Computed values

Q: What does PBEsol give for Ti₅Sn₂ in C2/m, monoclinic?
A: The theoretical band gap is 0.00 eV.

Task: estimate the HSE06 result for SrYScTe₄ in P2/m, monoclinic.
Answer: theoretical band gap 1.02 eV

Q: What does r2SCANh give for ordered In₀.₅Ga₁.₅O₃ in Cm, monoclinic?
A: The theoretical least direct gap is 3.61 eV, the theoretical band gap with spin-orbit coupling is 3.56 eV, the density is 6.17 g/cm³ and the energy above competing phases is 24 meV/atom.
Experimentally, In0.5Ga1.5O3 (alloy, monoclinic beta-Ga2O3 type (dominant), C2/m) has a band gap of 4.55 eV (film).

Task: estimate the perturbation theory (r2SCAN) result for Sc₄C₃ in I4̄3d, cubic (temperature: 300, bands: hse06, carriers: electrons, doping: 19).
Answer: electronic permittivity, as AMSET was given it 16.5

Task: estimate the PBEsol, with HSE06's band energies result for defect chalcopyrite CdGa2S4 in I-4.
Answer: acoustic phonons' share of the electrons' resistance, to the nearest 5% 5 %, momentum relaxation time of electrons 38 fs, electron mobility from full matrix elements, along the best axis 280 cm²/(V s), size of the Seebeck coefficient with 10¹⁸ electrons per cm³, by that model 270 μV/K, electrons' density-of-states mass on HSE06's bands 0.24 mₑ and electron mobility in the basal plane, where the crystal is tetragonal, trigonal or hexagonal 280 cm²/(V s)

Task: estimate the PBEsol result for LaTe₃ in Cmcm, orthorhombic.
Answer: phonon-limited resistivity at 300 K along the best direction 20.74 μΩ cm, ratio of the highest to the lowest resistivity by direction 63.82, phonon-limited resistivity at 77 K by Ziman's formula 6.94 μΩ cm, rise of the phonon-limited resistivity with temperature at 300 K 0.341 % per K, Drude lifetime of the electrons at 300 K 4.8 fs and plasma energy in PBEsol 5.63 eV

Task: estimate the HSE06 result for Sr₃V₂O₈ in Cmce, orthorhombic.
Answer: energy of formation -2.84 eV/atom

Task: estimate the phonons at Γ and the response to a field (r2SCAN) result for Ca₃SbN in Pm3̄m, cubic (temperature: 600, bands: hse06, carriers: holes, doping: 19).
Answer: static permittivity, as AMSET was given it 23.1 and polar phonon's effective energy 37 meV

Q: What does r2SCAN give for AgCd2InS4 in I-42m?
A: The density is 4.78 g/cm³ and the cohesive energy is 3.09 eV/atom.

Q: What does Meep, on r2SCAN with the gap of HSE06 give for Ba2ZnSi2O7 in C2/c?
A: The efficiency of a flat lens's zone at 532 nm is 13.5 %.

Q: What does r2SCAN give for the (010) surface of NaCa2OsO6 in P21/c?
A: The surface energy is 0.81 J/m2.

Q: What does HSE06 give for Tl₃VSe₄ in I4̄3m, cubic?
A: The theoretical least direct gap is 2.30 eV.